Simulation summary

At the r2SCAN level, LaScO3 in C2/m shows an electron effective mass m* of 1.05 m₀. According to GFN1-xTB (tight binding), w-BN ((10-10)-plane biaxial strain: +0.5%) has a total energy per atom referenced to zero strain of 0.926 meV atom⁻¹ and a mean in-plane normal stress in the tension-positive convention of 4.977 GPa. According to PBE0@PBE, defect chalcopyrite CdAl2Se4 (+2.4% (001) biaxial strain, out-of-plane dimension fixed) has a computed minimum direct energy gap of 3.559 eV. Experiment gives unstrained CdAl2Se4 (I-4) a band gap of 3.07 eV (single crystal, 85 K, transmittance and reflectance). According to PBEsol, LiAsSe2 in No. 123 has a volume per atom of 19.2 A^3/atom. Experiment gives LiAsSe2 (Cc) a volume of 21.74 Å³/atom (100 K, diffraction). At the PBEsol level, Zn2ScAl3O8 in No. 166 (+1.6% (0001) biaxial strain, out-of-plane dimension fixed) shows a computed E_gap of 3.39 eV. According to PBEsol, PtPdSi2 in Pmn21 has a volume per atom of 14.8 A^3/atom. At the PBEsol level, ThPd2Si2 in No. 139 ((001)-plane biaxial strain: +2.4%) shows an electronic density of states near the Fermi level (within about 0.2 eV) of 0.432 states/eV per atom, a total energy per atom referenced to zero strain of 11.21 meV atom⁻¹ and a mean in-plane normal stress in the tension-positive convention of 4.171 GPa. According to PET-OMat-S (machine-learned potential), MgAlPO5 in No. 14 has a frequency of the lowest Γ-point optical mode (negative values denote imaginary frequencies) of 82.24 cm⁻¹. At the PET-MAD-S 1.6 (machine-learned potential) level, Ba2ZrTiO6 in No. 25 ((001)-plane biaxial strain: +3%) shows a total energy per atom referenced to zero strain of 23.57 meV atom⁻¹ and a mean in-plane normal stress in the tension-positive convention of 8.533 GPa. At the PBEsol level, delta-TaN in Fm-3m (remark: doubtful) shows an electronic density of states near the Fermi level (within about 0.2 eV) of 0.369 states/eV per atom. At the GFN1-xTB (tight binding) level, Ga3AlP2As2 in No. 38 (uniaxial strain ε = +2.4% along [010]) shows a volume per atom of 22.9 A^3/atom. According to PBE+D3(BJ), CsCl-type LiAg has a volume per atom of 14.7 A^3/atom. In the lab, LiAg (Pm-3m) shows a volume of 15.90 Å³/atom (diffraction). At the PBEsol level, bcc Fe in No. 229 shows an elastic Debye temperature θD of 520.6 K. Experiment gives it a Debye temperature of 467 K (α, bcc). At the PBE level, LaNi2Zn in P63/mmc (+3% biaxial strain in the (10-10) plane, other dimensions held) shows an average nearest-neighbor distance of 2.694 angstrom, a minimum first-shell coordination distance d_min of Ni of 2.564 angstrom and a longest center-to-vertex distance in the Ni coordination polyhedron of 2.728 angstrom. According to SCAN, Al4AsSb3 in I-42m has a stiffness matrix element C13 of 44.43 GPa, a stiffness matrix element C33 of 92.49 GPa, a stiffness matrix element C44 of 44.70 GPa, a Poisson's ratio (Voigt–Reuss–Hill average) of 0.258, a Vickers hardness (empirical model) of 5.280 GPa and a polycrystalline longitudinal elastic wave velocity vl of 5.099 km s⁻¹. According to revPBE, NaCl-type LaAs ((001)-plane biaxial strain: -3%) has a total energy per atom referenced to zero strain of 30.70 meV atom⁻¹ and a mean in-plane normal stress in the tension-positive convention of -5.898 GPa. According to PET-MAD-S 1.6 (machine-learned potential), In6P5As in C222 has a formation energy from the elements of -0.37 eV per atom. According to PBE, KLiTa2O6 in No. 146 has a volume per atom of 12.7 A^3/atom. According to PBEsol, Mg2SnCdS4 in No. 123 has a formation energy from the elements of -0.94 eV per atom. According to r2SCAN+D3(BJ), Hf2TiSe4Te2 in No. 156 ((0001)-plane biaxial strain: +1.6%) has an a-axis length of 3.812 angstrom, a c of 18.96 angstrom, a calculated density of 6.794 g/cm^3, an average nearest-neighbor distance of 2.684 angstrom, a minimum first-shell coordination distance d_min of Ti of 2.564 angstrom and a longest center-to-vertex distance in the Ti coordination polyhedron of 2.818 angstrom. According to MACE-MPA-0+D3(BJ) (machine-learned potential), CdZnSn2O6 in No. 146 (R3 chemical order, 77% hetero-pairs) has a formation energy from the elements of -1.68 eV per atom. According to PET-MAD-S 1.6 (machine-learned potential), α-CsCl in Pm-3m (+1.5% biaxial strain in the (111) plane) has a volume per atom of 36.2 A^3/atom. Experimentally, unstrained CsCl (Pm-3m) has a volume of 34.84 Å³/atom (diffraction). According to MACE-MPA-0+D3(BJ) (machine-learned potential), HfSSe in No. 156 ((0001)-plane biaxial strain: -3.6%) has a volume per atom of 21.5 A^3/atom. According to PBE, Sr2IrO4 in No. 139 (pressure: 1.5 GPa) has a volume per atom of 14.1 A^3/atom. When Sr2IrO4 (I41/acd) at ambient pressure is measured, the volume is 13.89 Å³/atom (diffraction). At the PBE level, Hf3TiO8 in No. 10 (pressure: 3 GPa) shows an orientationally averaged effective hole mass (harmonic average) of 2.035 m₀. According to PET-OMat-S (machine-learned potential), dhcp Al in P63/mmc has a frequency of the lowest Γ-point optical mode (negative values denote imaginary frequencies) of 85.91 cm⁻¹. At the PET-OMat-S (machine-learned potential) level, GeSi6C in No. 8 shows a volume per atom of 17.8 A^3/atom. At the GFN1-xTB (tight binding) level, 3C-SiC (uniaxial strain ε = +1.2% along [001]) (remark: without LO-TO splitting) shows a highest phonon wavenumber at q = 0 (without LO–TO splitting) of 684 cm⁻¹. Experiment gives unstrained SiC (3C (zinc blende), F-43m) a highest zone-centre phonon of 797.5 cm⁻¹ (292 K, FTIR reflectance). According to r2SCAN, Ta2WTiSi4 in No. 25 has an electronic density of states near the Fermi level (within about 0.2 eV) of 0.409 states/eV per atom. At the PBE level, Mn2Al3Si2 in No. 62 shows a volume per atom of 13.5 A^3/atom. At the r2SCAN level, CdZnTe2 in P-4m2 (-1.2% biaxial strain in the (110) plane) shows a volume per atom of 31.5 A^3/atom. At the rev-vdW-DF2 level, an isolated sheet of SnPtS2Se2 (uniaxially strained in-plane by +2%, normal to a shortest lattice vector, remaining dimensions unchanged) shows an orientationally averaged effective hole mass (harmonic average) of 0.431 m₀, a total energy per atom referenced to zero strain of 3.581 meV atom⁻¹ and a σ2D (uniaxial, tensile positive) of 1.426 N/m.